Computed values

- Hg1 Mg2 Pb1 Te4 in P3m1: r2SCAN+rVV10 volume 37 Å³/atom
- Mo3 Ti5 in Pmm2: OFR2 volume 16 Å³/atom
- Ga1 Si1 Ti1 in Cmcm, P = 12 GPa: SCAN+rVV10 volume 14 Å³/atom
- C2 N2 Ti3 V1 in Cmmm: AM05 volume 9 Å³/atom
- Ga1 In1 S3 in Cmc21: r2SCAN+D3(BJ)-ATM volume 22 Å³/atom
- CaAl2Ge2 in P-3m1: DFT (r2SCAN) volume 22 Å³/atom; vs measured: volume = 21.68 Å³/atom (293 K, diffraction)
- Na2AuH5 in I4mm: hybrid DFT (HSE06) volume 13 Å³/atom
- S4 Te1 Zn5 in R3m: vdW-DF2 volume 24 Å³/atom